DFT results

Compound & Space group & experiment & Theory & Result \\
\hline
Ge & - & volume = 22.64 Å³/atom (298 K, diffraction) & PBEsol, at 300 K with vibrations, on the crystal relaxed again in that & volume per atom 23 Å^3/atom \\
BeTe & F-43m & - & revPBE & ΔE$_f$ -0.4 eV/atom \\
Na$_2$W$_2$O$_7$ & Cmce, orthorhombic & - & r2SCANh & calculated smallest direct gap 5.28 eV \\
GaP & - & smallest direct gap = 2.88 eV (0 K, optical absorption) & PBE0 & calculated smallest direct gap 3.39 eV \\
wurtzite MgTe & - & volume = 33.00 Å³/atom (diffraction) & r2SCAN0 & volume per atom 33 Å^3/atom \\
Ba(N$_3$)$_2$ & P2$_1$/m, monoclinic & a = 5.448, b = 4.399, c = 9.613 Å (single crystal, single-crystal X-ray diffraction, on the paper's own axes) & r2SCANh & lattice parameter a 5.446 angstrom; unit-cell edge length b 4.384 angstrom; unit-cell parameter c 9.617 angstrom; lattice parameter β 99.23 deg \\
Rb$_2$ZrF$_6$ & P-3m1, trigonal & volume = 17.60 Å³/atom (diffraction) & PBE & volume per atom 19 Å^3/atom \\
KB6 & Pm-3m & a = 4.232 Å (CaB6 type, 300 K, X-ray diffraction) & vdW-DF-cx & lattice parameter a 4.216 angstrom \\
alpha-Sb$_5$O$_7$I & - & - & PBE0 & ΔE$_f$ -1.2 eV/atom \\
Li(H$_2$SeO$_3$)(HSeO$_3$) & Pc, monoclinic & volume = 10.82 Å³/atom (diffraction) & r2SCAN & volume per atom 11 Å^3/atom \\
Tl2Ba2CaCu2O8 & I4/mmm & Debye temperature = 260 K (calorimetric) & HSEsol & Debye temperature T$_D$ 362 K \\
Tl3AsSe3 & R3m & a = 9.87, c = 7.094 Å (single crystal, single-crystal X-ray diffraction) & PBE & lattice parameter a 10.237 angstrom; unit-cell parameter c 7.279 angstrom \\